Task: estimate the GW (G₀W₀@HSE06) result for Ag24OS7F8 in R3 (start: HSE06).
Answer: calculated E_g 1.39 eV

Experiment gives TaB2 (P6/mmm) a bulk modulus of 336.3 GPa (AlB2-type hexagonal, powder, equation of state from high-pressure X-ray diffraction).
Q: What does r2SCAN, Reuss's bound at 300 K give for AlB2-type TaB₂?
A: The bulk modulus (Reuss bound) at 300 K calculated with r²SCAN is 302.0 GPa.

Task: estimate the r²SCAN result for Ga7Sn8OsF40 in P-1.
Answer: enthalpy of formation -2.58 eV atom⁻¹

Q: What does r2SCAN's bands fitted to HSE06's (with spin-orbit coupling) give for AgIn₂SbTe₂ in I4̄m2 (temperature: 300, bands: hse06, doping: 20)?
A: The E_g used (HSE06+SOC, < 0 for band overlap) is 0.28 eV.

Q: What does r²SCAN give for the (0001) surface of Zr5Al2C3 in R-3m (remark: on the Zr side of (0001), next to Zr)?
A: The r2SCAN energy of H₂ fragments coadsorbed on neighboring sites is -2.58 eV.

Q: What does r2SCAN+rVV10 give for Sr₃CdIn₆Sn₄ in Immm?
A: The ρ is 6.40 g/cm3, the cohesive energy per atom is 3.02 eV atom⁻¹ and the DOS(E_F) is 0.401 per eV per atom.

Task: estimate the r²SCAN result for the (210) surface plane of KBa₇W₈O₃₂ in P1 (remark: may be polar).
Answer: surface energy 0.48 J/m^2

Task: estimate the r2SCAN+rVV10 result for ordered BaHf₀.₅Ti₀.₅O₃ in P4mm.
Answer: B_0 160 GPa